| Compound | Space group | System | Method | Theoretical bandgap energy [eV] | observed |
|---|---|---|---|---|---|
| B6P | R-3m | at 1.5 GPa | HSE06@PBE | 3.23 | B6P (boron carbide type, R-3m) at ambient pressure: band gap = 3.3 eV (300 K, indirect, E perpendicular to c, optical absorption) |
| tetragonal BaCdPF | P4/nmm | - | r2SCAN meta-GGA | 1.45 | - |
| Ge2CO6 | C222 | on the lattice of Si2CO6 | HSE06@PBE | 5.71 | - |
| C1b MnPtSn | - | +2% biaxial strain in the (111) plane, other dimensions held | DFT (PBE) | 0.00 | - |
| α-Si3N4 | P31c | -3.6% biaxial strain in the (0001) plane | HSE06@PBE | 6.75 | unstrained Si3N4 (P31c): optical gap = 5.6 eV (powder, diffuse reflectance edge) |
| orthorhombic Y-Ni-Pb compound YNiPb3 | Cmmm | - | DFT (PBEsol) | 0.00 | - |
| MoCrB8 | C2/m | +0.8% uniaxial strain along [010] | DFT (PBEsol) | 0.00 | - |
| rhombohedral indium phosphide InP | R-3m | - | HSE06@PBE | 1.09 | InP (phase not stated): band gap = 1.35 eV (p-type layer) |
| tetragonal Ni-Ga-Al compound Ni6GaAl | P4/mmm | - | DFT (PBEsol) | 0.00 | - |
| tetragonal protactinium chloride PaCl4 | I41/amd | - | r2SCANh+D4 | 1.92 | - |
| Ca3PH3 | Pm-3m | on the lattice of Ca3PF3 | DFT (PBE) | 2.15 | - |
| trigonal magnesium zinc oxide MgZn3O4 | P3m1 | +1% biaxial strain in the (0001) plane, other dimensions held | optB88-vdW | 1.15 | Mg0.25Zn0.75O (alloy, wurtzite, P63mc): band gap = 3.8 eV (film, 300 K, optical absorption) |